Rb2SiH6 (Fm-3m) by DFT (LDA) → hole mass (harmonic mean over directions) 1.091 m_e, shear modulus (Hill average) 12.45 GPa, Young's modulus (Hill average) 31.89 GPa, elastic constant C11 38.99 GPa, elastic constant C12 16.84 GPa, elastic constant C44 13.47 GPa
Hg₂CaSr₃Ge₂ (P-4m2) by MS-B86bl → volume 30 Å³ per atom
CdYCsI₆ (P312) by DFT (r2SCAN) (remark: without LO-TO splitting) → top optical phonon 170 cm⁻¹
Cs₂Sr₂PBi (P4mm) by DFT (r2SCAN) → theoretical band gap 1.4 eV
γ′-Ni₃Ti by PET-OMat-S (machine-learned potential) → volume 12 Å³ per atom [measured: Ni3Ti (P63/mmc): volume 11.67 Å³/atom (diffraction)]
NiRuV (P-6m2) by hybrid DFT (HSE06) → lowest optical phonon at the zone centre (negative if imaginary) -150.7 cm⁻¹
PbGe₈Si₃ (P3m1), +0.75% shear strain between [1-100] and [11-20] by hybrid DFT (HSE06) → theoretical band gap 0.2 eV
Sn₂Cd₃S₃Se₂ (R3m), at 2 GPa by DFT (PBEsol) → lattice constant a 3.958 Å, lattice constant c 47.98 Å, density 6.343 g/cm³, mean distance to the nearest neighbour 2.747 Å, mean distance from the Cd site to its 6 nearest neighbours 2.738 Å
ZnNiSc₂ (Amm2) by hybrid DFT (HSE06) → density of states within about 0.2 eV of the Fermi level 0.588 states/eV per atom, mean Fermi velocity 3.104 10⁵ m/s
Ba2SrAl2As4 (C2/m) by DFT (r2SCAN) → transverse speed of sound in a polycrystal 2.268 km/s, elastic Debye temperature 245.8 K
NiFeIr₂ (I-4m2) by PET-OMat-S (machine-learned potential) → lowest optical phonon at the zone centre (negative if imaginary) 121.7 cm⁻¹
LiKSe (P4/nmm) by DFT (LDA) → volume 22 Å³ per atom [measured: volume 24.62 Å³/atom (diffraction)]
ScAgTe2 (P-421m) by DFT (r2SCAN) → density 6.284 g/cm³, mean distance to the nearest neighbour 2.847 Å, lattice constant a 6.931 Å, lattice constant c 4.489 Å, mean distance from the Te site to its 5 nearest neighbours 2.913 Å
AlRu₄Mo₃ (Cmmm) by SOGGA → density of states within about 0.2 eV of the Fermi level 0.625 states/eV per atom
Al₂GaScN₄ (Pmm2) by r2SCAN+rVV10 (remark: doubtful: it includes the strain energy of another functional's geometry) → energy of formation -1.5 eV per atom
Cu₃In₂YO₆ (C2/m) by SOGGA → theoretical band gap 1.0 eV
MgZnSi2SbP3 (P1) by DFT (PBEsol) → bulk modulus 72 GPa
Ir₂MoTa (Pmmm) by MS2 → density of states within about 0.2 eV of the Fermi level 0.757 states/eV per atom, mean Fermi velocity 5.246 10⁵ m/s
Bi₂O₂Se (I4/mmm), +1.5% biaxial strain in the (110) plane by DFT (PBEsol) → strain normal to the (110) plane -0.841 %
Ga₂In₂S₅Se (C2), -4.5% uniaxial strain along [100], other dimensions held by hybrid DFT (HSE06) (remark: without LO-TO splitting) → top optical phonon 386 cm⁻¹
Mg₄SiGe₃N₈ (P1) by DFT (PBEsol) → theoretical band gap 3.1 eV
4H-SnS₂ by HISS+SOC → theoretical band gap 2.7 eV [measured: band gap 2.22 eV (4-layer polytype, optical absorption)]
Bi₂OS₂ (P4/nmm) by HSE06+D3 (remark: without LO-TO splitting) → top optical phonon 497 cm⁻¹
Si₂GeC (Cm) by mBEEF → theoretical band gap 1.3 eV
NbFeSb (F-43m), -3% biaxial strain in the (001) plane, other dimensions held by DFT (r2SCAN) → energy relative to the unstrained cell 47.89 meV/atom, mean in-plane stress, positive in tension -15.55 GPa
MoGeP (P4/nmm) by HISS → theoretical band gap 0.0 eV
Tl₂MoNaF₆ (Fm-3m) by r2SCAN+rVV10 → volume 16 Å³ per atom [measured: volume 16.17 Å³/atom (diffraction)]
Cs2Pt3Se4 (Fmmm) by DFT (PBEsol) (remark: without LO-TO splitting) → top optical phonon 238 cm⁻¹
hexagonal RuZrP by hybrid DFT (HSE06) → volume 15 Å³ per atom
Mg₄RbSb₃ (R-3m) by DFT (PBEsol) → energy of formation -0.4 eV per atom
Si3C (P-3m1), +3% uniaxial strain along [11-20], other dimensions held by MEAM (force field) → energy relative to the unstrained cell 9.580 meV/atom, uniaxial stress, positive in tension 6.777 GPa
AlB2As3 (P3m1) by PET-MAD-S 1.6 (machine-learned potential) (remark: without LO-TO splitting) → top optical phonon 666 cm⁻¹